First-principles data

compound	symmetry	case	method	remark	result	lab value
Cd2ZnSe3	I-4m2	at 3 GPa	DFT (LDA)	-	computed minimum direct band gap 0.578 eV	Cd2ZnSe3 (alloy, P63mc) at ambient pressure: band gap 1.99 eV (295 K, photoluminescence)
AlScGe2O7	C2	-	r2SCAN+rVV10	-	hole eff. mass (directional harmonic avg.) 3.265 m_0	-
In2ZrF6	C2/m	-	DFT-HSE06	-	computed band gap 3.48 eV	-
Mg3ZnO4	Cmmm	-2% biaxial strain in the (001) plane	DFT (LDA)	-	strain energy 9.248 meV per atom; average in-plane stress (tensile positive) -8.264 GPa	-
triclinic BaPtTe₆	P-1	-	vdW-DF-cx	doubtful: it includes the strain energy of another functional's geometry	heat of formation -0.32 eV atom⁻¹	-
tetragonal CaZr₂Ir₂	I4/mmm	(001) biaxial strain, ε = -1.5%	DFT-PBEsol	-	volume per atom 21.6 Å^3/atom	-
SrSiO3	Pm-3m	-2.4% uniaxial strain along [110]	DFT-HSE06	-	computed minimum direct band gap 5.462 eV	-
tetragonal silicon diselenide (SiSe₂)	I-42d	-	DFT-PBEsol	without LO-TO splitting	highest optical phonon frequency at Γ 443 cm^-1	SiSe2 (bulk chain structure of edge-sharing tetrahedra, Ibam): highest zone-centre phonon 515 cm⁻¹ (Raman)
orthorhombic La₂NiZn	Amm2	(001) in-plane biaxial strain of +3%, no out-of-plane cell relaxation	DFT-r2SCAN	without LO-TO splitting	highest optical phonon frequency at Γ 156 cm^-1	-
monoclinic Pb₃CdSe₄	C2/m	-	mBJ	doubtful	average electron effective mass 0.24 m_0	-
cubic TaCr₂	Fd-3m	under uniaxial strain of -2% in the [111] direction	DFT-PBEsol	without LO-TO splitting	highest optical phonon frequency at Γ 426 cm^-1	-
orthorhombic Ni₆TaSb	Cmmm	-	DFT-PBEsol	-	elastic Debye temperature θD 393.1 K	-
orthorhombic ordered Ga₀.₂Al₀.₈As	Imm2	-	DFT-r2SCAN	-	volume per atom 22.9 Å^3/atom	-
trigonal Pb₂HgSe₂Te	P-3m1	-	DFT-PBEsol	without LO-TO splitting	highest optical phonon frequency at Γ 135 cm^-1	-
monoclinic K₂CdThTe₄	P2/m	-	DFT-r2SCAN	-	hole eff. mass (directional harmonic avg.) 0.598 m_0	-
monoclinic Mg₂ZnC₃N₆	C2/m	at a pressure of 16 GPa	DFT-PBEsol	without LO-TO splitting	highest optical phonon frequency at Γ 2185 cm^-1	-
tetragonal Ta₂V	P4/nmm	cell parameters taken from Ta₂Mo	DFT-r2SCAN	-	average nearest-neighbor distance ⟨dNN⟩ 2.775 Å; avg. NN distance at the V site (14 neighbors) 2.933 Å	-
IrPb2	Fm-3m	-	DFT (LDA)	-	volume per atom 23.5 Å^3/atom	-
hexagonal TaVB₄	P6/mmm	m/n superlattice, m = 2, n = 2	HISS+SOC	-	volume per atom 8.2 Å^3/atom	-
rhombohedral cesium germanium trichloride	-	-	DFT-HSE06	-	computed band gap 3.08 eV	-
rhombohedral ordered Sc₀.₅Al₀.₅N	R-3m	under uniaxial strain of -0.8% in the [11-20] direction	PET-OMAD-S (machine-learned potential)	-	volume per atom 9.7 Å^3/atom	-
monoclinic KIBr	C2/m	-	PET-OMAD-S (machine-learned potential)	-	bulk modulus B0 11 GPa	-
rhombohedral YInSSe	R3m	-	SCAN+rVV10	-	hole eff. mass (directional harmonic avg.) 0.344 m_0	-
InAl3N2P2	Cm	on the lattice of InAl3N2As2	DFT-r2SCAN	without LO-TO splitting	highest optical phonon frequency at Γ 507 cm^-1	-
orthorhombic Ca₆Mg₃Ag₂Au	Cmmm	-	PET-OMAD-S (machine-learned potential)	-	G_Hill 16.66 GPa; Young's modulus E in the Hill approximation 42.81 GPa; highest zone-center phonon frequency of the computed cell 199.5 cm^-1; ΔE_mix vs. P4/mmm Ca₂MgAu and P4/mmm Ca₂MgAg -1.228 meV per atom; Poisson's ratio (Voigt–Reuss–Hill average) 0.285; longitudinal sound velocity vl (polycrystalline) 3.831 km s⁻¹	-
orthorhombic Ca₃MnCuO₅	Imm2	-	BLYP	-	DOS within ~0.4 eV of EF 0.173 states/eV per atom; spin polarization near the Fermi level -31.01 %; largest local magnetic moment (spin contribution) 3.127 μB	-
rhombohedral BaScB₂O₆	R-3	-	DFT-PBEsol	-	volume per atom 12.9 Å^3/atom	-
orthorhombic Ca₂MgO₃	Immm	-	DFT-r2SCAN	-	longest O–X distance (X = first-shell neighbor) 2.414 Å	-
cubic TaPtGa	F-43m	-	DFT-PBEsol	-	G_Hill 75.62 GPa; Young's modulus E in the Hill approximation 200.9 GPa; elastic tensor component C11 262.2 GPa; elastic tensor component C12 161.4 GPa; elastic tensor component C44 99.26 GPa	-
rhombohedral AgPdSn	R-3m	-	BEEF-vdW	doubtful: it includes the strain energy of another functional's geometry	heat of formation -0.18 eV atom⁻¹	-
rhombohedral BaSrAsI	R3m	-	optB88-vdW	doubtful	hole eff. mass (directional harmonic avg.) 0.660 m_0	-
monoclinic Sr₂SnPbSi	Pm	-	optB88-vdW	-	volume per atom 32.4 Å^3/atom	-